First-principles data

CdHgI4 in P-4m2 by r2SCAN+rVV10 => hole mass (harmonic mean over directions) 0.581 m_e
rocksalt indium nitride in Fm-3m, uniaxially strained by +1.5% along [001] by r²SCAN => lowest optical phonon at the zone centre (negative if imaginary) 224.9 cm⁻¹
monoclinic Mn1 P1 Te3 in C2/m by rev-vdW-DF2 => energy of formation 0.0 eV per atom
tetragonal Ba2 Nb1 O6 Zr1 in P4/mmm by LDA (remark: doubtful: it includes the strain energy of another functional's geometry) => energy of formation -3.4 eV per atom
rhombohedral Li2 Nb1 O6 Ta1 in R3, R3-type order, 60% pairs of dissimilar atoms by MACE-MPA-0 (machine-learned potential) => energy relative to the R3 order with 70% unlike pairs 90.70 meV/atom
monoclinic scandium aluminate in Cc by MACE-MPA-0 (machine-learned potential) => lowest optical phonon at the zone centre (negative if imaginary) 142.3 cm⁻¹
tetragonal Ni1 Pd1 Si2 in P4mm by PET-OMat-S (machine-learned potential) => shear modulus (Hill average) 53.04 GPa, Young's modulus (Hill average) 143.3 GPa, elastic constant C11 176.1 GPa, elastic constant C12 156.3 GPa, elastic constant C13 122.9 GPa, elastic constant C33 300.9 GPa
trigonal In2 Ni1 Zn1 in P-3m1 by TPSS => density of states at the Fermi level 0.501 states/eV per atom
Pd1 Pt1 S2 Se2, two-dimensional crystal, under an in-plane biaxial strain of +1.6% by PET-MAD-S 1.6 (machine-learned potential) => energy relative to the unstrained cell 6.036 meV/atom, mean in-plane stress, positive in tension 2.240 N/m
rhombohedral Pb1 Se2 Zn1 in R-3m, (0001) biaxial strain, ε = -3.6% by SevenNet-l3i5 (machine-learned potential) => lowest optical phonon at the zone centre (negative if imaginary) -65.05 cm⁻¹
ZnMgFeH6 in F-43m by GGA-PBEsol => energy of formation -0.2 eV per atom
rhombohedral C1 Cr1 N1 Ru1 in R3m by SevenNet-0 (machine-learned potential) (remark: doubtful: it relaxed to a cell whose proportions differ from the given one's by over 8%) => volume 10 Å³ per atom
rhombohedral As1 Li2 Nb1 O6 in R3, uniaxially strained by +1.5% along [0001] by HSE06@PBE => theoretical smallest direct gap 4.832 eV
cubic aluminum fluoride in Pm-3m, -3% (001) biaxial strain, out-of-plane dimension fixed by r²SCAN => mean electron mass 0.58 electron masses
cubic Co1 Ni1 Si1 in F-43m by GGA-PBE => net moment 0.5 μB per atom
Fe3PtNi2 in C2/m, +3% biaxial strain in the (001) plane, other dimensions held by revPBE => density of states within about 0.2 eV of the Fermi level 0.671 states/eV per atom, spin polarisation near the Fermi level -53.20 %, largest spin moment on one atom 2.912 μB
orthorhombic Fe2 Mn1 Ni9 in Cmmm by LAK => density of states within about 0.4 eV of the Fermi level 0.413 states/eV per atom, spin polarisation near the Fermi level -37.57 %, largest spin moment on one atom 3.625 μB
orthorhombic copper silver selenide in Cmcm, external pressure of 15 GPa by LDA => volume 14 Å³ per atom [measured: AgCuSe (Pmmn) at ambient pressure: volume = 17.57 Å³/atom (diffraction)]
Pb6SeS5 in C2/m by GGA-PBE => shortest distance from S to its first shell of neighbours 2.966 Å, longest distance from S to its first shell of neighbours 3.035 Å
Ti2MnOs in Fm-3m, at 3 GPa by SCAN => volume 14 Å³ per atom
monoclinic Al6 Cu2 Rh1 in C2/m, external pressure of 10 GPa by GGA-PBE (remark: doubtful) => density of states within about 0.2 eV of the Fermi level 0.269 states/eV per atom
hexagonal Re1 S4 W1 in P-6m2 by rev-vdW-DF2 => energy of formation -0.7 eV per atom
orthorhombic tantalum pentoxide in Pmmn, (001) biaxial strain, ε = -0.5% by HSE06@PBE => theoretical band gap 4.1 eV [measured: unstrained Ta2O5 (phase not stated): band gap = 3.9 eV]
rhombohedral Ga1 La1 Pt1 Zn1 in R3m by GGA-PBE => energy of formation -0.7 eV per atom